Simulation summary

DFT (LDA) predicts that Sr<sub>3</sub>In<sub>2</sub>SnGe (space group Imm2) (remark: doubtful: it includes the strain energy of another functional's geometry) has a formation energy per atom of -0.6 eV atom⁻¹.
EAM (force field) predicts that Ni<sub>2</sub>Ag<sub>3</sub> (space group R-3m) has a VRH shear modulus G of 38.28 GPa, an aggregate Young's modulus Y (VRH) of 103.8 GPa, a second-order elastic constant C<sub>11</sub> of 184.4 GPa, a second-order elastic constant C<sub>12</sub> of 93.01 GPa, a second-order elastic constant C<sub>13</sub> of 82.88 GPa and a second-order elastic constant C<sub>33</sub> of 195.5 GPa.
DFT-r2SCAN gives Ti<sub>2</sub>VSi<sub>3</sub> (space group Amm2) a maximum first-shell bond length around titanium of 2.915 Å.
rVV10 gives V<sub>3</sub>Se<sub>2</sub> (space group I4/mmm) (lattice parameters set to Nb<sub>3</sub>Se<sub>2</sub> values) an average nearest-neighbor distance of 2.621 Å and an average first-shell bond length around the V site of 2.908 Å.
DFT-HSE06 gives V<sub>2</sub>CGe (space group R-3m) a lowest zone-centre optic mode frequency (negative when imaginary) of 99.55 cm⁻¹.
DFT-r2SCAN predicts that Cs<sub>2</sub>TeCl<sub>2</sub>Br<sub>4</sub> (space group I4/mmm) has a polycrystalline transverse sound velocity of 1.282 km/s and a θ<sub>D</sub> from elastic constants of 128.4 K.
r²SCAN+D3(BJ) gives HfW<sub>3</sub>S<sub>6</sub>Te<sub>2</sub> (space group P3m1) a mean density of states in a window of roughly ±0.4 eV centred on E<sub>F</sub> of 0.158 states/eV per atom.
DFT (LDA) gives Ag<sub>2</sub>CdSnSe<sub>4</sub> (space group Pm) a cell volume per atom of 27 Å^3/atom.
DFT-PBEsol gives CaSn<sub>2</sub> (space group P-3m1) a ρ of 5.232 g/cc, an average nearest-neighbor distance of 2.993 Å, an a-axis length of 4.473 Å, a c lattice constant of 5.084 Å and a mean bond length between the Ca site and its 6 nearest neighbours of 3.204 Å.
Tersoff (force field) predicts that BeO (space group P42/mnm) (+3% biaxial strain in the (110) plane) has an E<sub>strain</sub> of 16.63 meV per atom and an average in-plane normal stress (+ tensile, − compressive) of 10.39 GPa.
MACE-MPA-0 (machine-learned potential) predicts that ε-Ag3Sn (space group Pmmn) (+1% biaxial strain in the (001) plane) has a cell volume per atom of 20 Å^3/atom. When unstrained Ag3Sn (Pmmn) is measured, the volume is 18.49 Å³/atom (diffraction).
optB86b-vdW predicts that NaMoIn2F6 (space group Fm-3m) has a magnetization M of 0.3 μ_B/atom.